| compound | space group | system | theory | remark | result | observed |
|---|---|---|---|---|---|---|
| HfZnGa | P63/mmc | on the lattice of TiZnGa | DFT (LDA) | - | density of states within about 0.2 eV of the Fermi level 0.286 states/eV per atom | - |
| Ni2Pb3S5 | Cmmm | - | r²SCAN+rVV10 | - | computed band gap 0.00 eV | - |
| ordered In0.6Al0.4Sb0.4As0.6 | Imm2 | - | hybrid DFT (HSE06) | - | computed smallest direct gap 0.658 eV | - |
| Ag5PtNi3 | Imm2 | ferromagnetic | DFT-PBEsol | - | lattice constant a 3.836 Å; lattice constant b 8.241 Å; lattice constant c 8.212 Å; density 11.65 g/cm³; mean distance to the nearest neighbour 2.575 Å | - |
| SbPTe3 | C2/m | - | DFT (LDA) | doubtful: it includes the strain energy of another functional's geometry | energy of formation 0.06 eV per atom | - |
| Sn4Se3SC4N4F4 | Pm | +0.75% (001) biaxial strain | r²SCAN+rVV10 | - | volume 20.2 Å³ per atom | - |
| cubic Laves phase Al2U | - | +2.4% strain along the [001] axis, no transverse cell relaxation | PET-OMat-S (machine-learned potential) | - | lowest optical phonon at the zone centre (negative if imaginary) 45.95 cm⁻¹ | - |
| Sn2Cu3Pd4 | C2/m | - | r²SCAN+D3(BJ)-ATM | - | volume 14.8 Å³ per atom | - |
| CdCu2SiSe4 | I-42m | using the Cu2CdGeSe4 cell parameters | PBE0 | - | computed smallest direct gap 2.056 eV; median energy of the optical transitions 6.290 eV | - |
| Nb4Ta5 | I4/mmm | - | DFT (r2SCAN) | - | density of states within about 0.2 eV of the Fermi level 1.333 states/eV per atom | - |
| NiRu2Mo | P4/mmm | using the NbRu2Ni cell parameters | hybrid DFT (HSE06) | - | density of states within about 0.2 eV of the Fermi level 0.396 states/eV per atom; largest spin moment on one atom 0.000 μB | - |
| Au3Ni3Mo2 | Pmmn | - | EAM (force field) | doubtful: it relaxed to a cell whose proportions differ from the given one's by over 8%; without LO-TO splitting | top optical phonon 245 cm⁻¹ | - |
| Ag2CdGeSSe3 | P1 | - | DFT (r2SCAN) | - | volume 25.5 Å³ per atom | - |
| MnFe2 | P-3m1 | - | MEAM (force field) | - | volume 11.9 Å³ per atom | - |
| Ni4PdPtMn2 | Pmm2 | - | PBEsol+DMFT | - | largest lasting moment of a d shell in the paramagnet 3.751 μB; largest instantaneous moment of a d shell 3.880 μB | - |
| Al2Rh | Fm-3m | - | hybrid DFT (HSE06) | - | energy of formation -0.83 eV per atom | - |
| ordered AgCNTe0.75S0.25 | Pm | +4.5% (001) biaxial strain | DFT-PBEsol | - | volume 26.6 Å³ per atom | - |
| Sn4CuCoNi2 | P-3m1 | using the Ni2AuCuSn4 cell parameters | DFT (LDA) | - | density of states within about 0.2 eV of the Fermi level 0.694 states/eV per atom | - |
| Cu2SrO3 | Pmmn | - | DFT-PBEsol | - | lattice constant a 3.922 Å; lattice constant b 11.44 Å; lattice constant c 3.500 Å; density 5.559 g/cm³; mean distance to the nearest neighbour 2.007 Å; shortest distance from Cu to its first shell of neighbours 1.885 Å | - |
| chalcopyrite CdSnP2 | I-42d | - | DFT-PBEsol | - | volume 24.9 Å³ per atom | - |
| Zn2AgMgTe4 | Ama2 | - | PET-OMat-S (machine-learned potential) | - | shear modulus (Hill average) 9.38 GPa; Young's modulus (Hill average) 26.07 GPa; Poisson's ratio (Hill average) 0.389; longitudinal speed of sound in a polycrystal 3.177 km/s; transverse speed of sound in a polycrystal 1.354 km/s; elastic Debye temperature 144.5 K | - |
| C4H8N2O3 | P2_1 | external pressure of 3 GPa | r²SCAN+D3(BJ) | - | volume 7.1 Å³ per atom | C4H8N2O3 (P21) at ambient pressure: volume 8.03 Å³/atom (90 K, diffraction) |
| SnWO4 | Pnna | shear strain of +4.5% between the [001] and [100] directions | DFT (r2SCAN) | - | computed smallest direct gap 1.453 eV | unstrained SnWO4 (β (cubic), P213): band gap 2.7 eV (direct, approximate) |
| NiCo3Ru3 | I4mm | -1.5% (001) biaxial strain | DFT (r2SCAN) | doubtful | volume 12.1 Å³ per atom | - |